Calculated properties

formula	symmetry	system	method	remark	result	experiment
Hf2Si2SO7	Cm	-	DFT-PBE	doubtful	hole mass (harmonic mean over directions) 1.611 m_e	-
Li4H3O3I	P21/m	-	DFT-PBE	-	mean distance from the I site to its 7 nearest neighbours 2.890 Å	-
SrPbHf2O6	Pmm2	-	WC	doubtful: it includes the strain energy of another functional's geometry	energy of formation -2.97 eV per atom	-
Hf5C2N3	C2/m	-	MACE-MPA-0 (machine-learned potential)	-	shear modulus (Hill average) 183.5 GPa; Young's modulus (Hill average) 454.3 GPa; Poisson's ratio (Hill average) 0.238; longitudinal speed of sound in a polycrystal 6.318 km/s; transverse speed of sound in a polycrystal 3.704 km/s; elastic Debye temperature 535.5 K	-
InGa2As2Sb	Imm2	+2% isotropic strain within the (001) plane	DFT-PBEsol	-	energy relative to the unstrained cell 5.450 meV/atom; mean in-plane stress, positive in tension 1.621 GPa	-
VNbO4	I-4m2	-	SCAN	doubtful: differences from other cells or methods may come from unequal k-meshes, smearings or other settings	spin polarisation near the Fermi level 77.63 %	-
HgS	P63mc	-	DFT-PBEsol	-	lattice constant a 4.165 Å; lattice constant c 20.39 Å; density 7.565 g/cm³; mean distance to the nearest neighbour 2.549 Å; shortest distance from Hg to its first shell of neighbours 2.549 Å; longest distance from Hg to its first shell of neighbours 2.556 Å	HgS (cinnabar, P3121): density 8.1 g/cm³
CoPt3Cu3	Imm2	+1.5% biaxial strain in the (001) plane	SevenNet-l3i5 (machine-learned potential)	-	energy relative to the unstrained cell 4.033 meV/atom; mean in-plane stress, positive in tension 3.304 GPa	-
SnGeSi2O8	C2	-	r2SCAN+rVV10	-	volume 14.1 Å³ per atom	-
rocksalt ErSb	-	-1% isotropic strain within the (111) plane	DFT-PBE	-	lattice constant a 6.231 Å; density 7.939 g/cm³; mean distance to the nearest neighbour 3.115 Å; shortest distance from Sb to its first shell of neighbours 3.115 Å; longest distance from Sb to its first shell of neighbours 3.115 Å; strain normal to the (111) plane 1.319 %	unstrained ErSb (Fm-3m): a = 6.117 Å (polycrystal, powder X-ray diffraction)
sphalerite (ZnS)	-	+2.4% isotropic strain within the (001) plane	revPBE	-	mean electron mass 0.17 electron masses	unstrained ZnS (cubic, F-43m): electron mass 0.34 m_e
ordered Hf0.25Zr0.75S2	Pmmm	-	PW91	-	density of states within about 0.4 eV of the Fermi level 0.232 states/eV per atom	-
LiVF3	R-3	-	DFT-PBEsol	-	net moment 0.00 μB per atom	-
ordered Ta1.5Nb0.5C	Pm	-	WC	-	density of states within about 0.4 eV of the Fermi level 0.331 states/eV per atom	-
SrMg2As2	P-3m1	-	DFT-PBEsol	-	volume 24.6 Å³ per atom	-
AuAlCl4	C2/m	-	PBE+D3(BJ)	-	lattice constant a 11.64 Å; lattice constant b 3.451 Å; lattice constant c 7.057 Å; density 4.379 g/cm³; mean distance to the nearest neighbour 2.393 Å; β of the conventional cell 101.9 °	-
ZrTiCo2P2	P-4m2	-	BLYP	without LO-TO splitting	top optical phonon 348 cm⁻¹	-
ordered Hg0.25Zn0.75S	P3m1	+2% isotropic strain within the (10-10) plane	MACE-MPA-0 (machine-learned potential)	-	energy relative to the unstrained cell 5.742 meV/atom; mean in-plane stress, positive in tension 2.088 GPa	-
Li2SrGeS4	I-42m	-0.8% isotropic strain within the (001) plane	PBE+D3	-	volume 20.9 Å³ per atom	unstrained Li2SrGeS4 (I-42m): volume 20.73 Å³/atom (293 K, diffraction)
Li2W2O7	P-1	-2% isotropic strain within the (001) plane	DFT (r2SCAN)	-	volume 12.2 Å³ per atom	unstrained Li2W2O7 (P-1): volume 12.26 Å³/atom (diffraction)
Sc2YAlN4	P4/mmm	-	DFT-PBEsol	-	volume 11.5 Å³ per atom	-
Pt3PdSi2	Amm2	-2% isotropic strain within the (010) plane	WC	-	density of states within about 0.4 eV of the Fermi level 0.179 states/eV per atom	-
rutile GeO2	P42/mnm	+0.8% biaxial strain in the (001) plane	DFT (r2SCAN)	-	lowest optical phonon at the zone centre (negative if imaginary) 170.2 cm⁻¹	-
TiSi	Cmmm	-	DFT-PBEsol	-	volume 14.1 Å³ per atom	-